DFT results

1. CoAl2Si (P-3c1): DFT (r2SCAN) average volume per atom 13.0 Å3/atom
2. MgPdInSb3 (R3m): r2SCAN+rVV10 average volume per atom 26.8 Å3/atom
3. Rb3VS4 (I-43m): r2SCAN+rVV10 average volume per atom 30.4 Å3/atom; vs expt.: Rb3VS4 (Pnma): volume 29.94 Å³/atom (153 K, diffraction)
4. Cu2Mg2ZnO5 (C2/m): DFT (r2SCAN) average volume per atom 9.7 Å3/atom
5. Ti2MnFeRu4 (P4/mmm): DFT (r2SCAN) average volume per atom 13.8 Å3/atom
6. Mo3CrC3 (Amm2): DFT (r2SCAN) average volume per atom 11.0 Å3/atom
7. RhVS4 (P2/m): r2SCAN+rVV10 average volume per atom 17.2 Å3/atom
8. ZnGe2(NH3)2(CH3)2SeS3 (P1): hybrid DFT (HSE06) average volume per atom 19.7 Å3/atom
9. FeCoAl3 (P4/mmm): DFT (r2SCAN) average volume per atom 12.1 Å3/atom
10. BiCo2GaO5 (Cmcm): r2SCAN+U+rVV10 average volume per atom 11.0 Å3/atom
11. NaPdZn (Imma): DFT (r2SCAN) average volume per atom 17.4 Å3/atom
12. Zn3Al2SiO8 (C2/m): DFT (r2SCAN) average volume per atom 9.6 Å3/atom
13. WMoS4 (Pmm2): r2SCAN+rVV10 average volume per atom 19.8 Å3/atom
14. Hf7B2 (P-6m2), spin-restricted: DFT (r2SCAN) average volume per atom 18.2 Å3/atom
15. Ag2NbO3 (R-3): r2SCAN+rVV10 average volume per atom 14.4 Å3/atom
16. NbO(SeO3)F (P1): r2SCAN+rVV10 average volume per atom 14.3 Å3/atom
17. CuRu2OI6 (Pc): r2SCAN+rVV10 average volume per atom 28.9 Å3/atom
18. Al3NbO6 (R-3): DFT (r2SCAN) average volume per atom 9.3 Å3/atom
19. LaTiSbS6 (Cmc2_1): r2SCAN+rVV10 average volume per atom 22.2 Å3/atom
20. Cr2IrSe5 (C2/m): r2SCAN+rVV10 average volume per atom 19.9 Å3/atom
21. LaV3O6 (P212121): r2SCAN+U average volume per atom 11.6 Å3/atom
22. Cr(NH3)4ICl2 (C2/m): r2SCAN+rVV10 average volume per atom 11.5 Å3/atom
23. La2GeTe4 (P21/m): r2SCAN+rVV10 average volume per atom 36.2 Å3/atom
24. AuVCl6 (P-1): r2SCAN+U+rVV10 average volume per atom 27.4 Å3/atom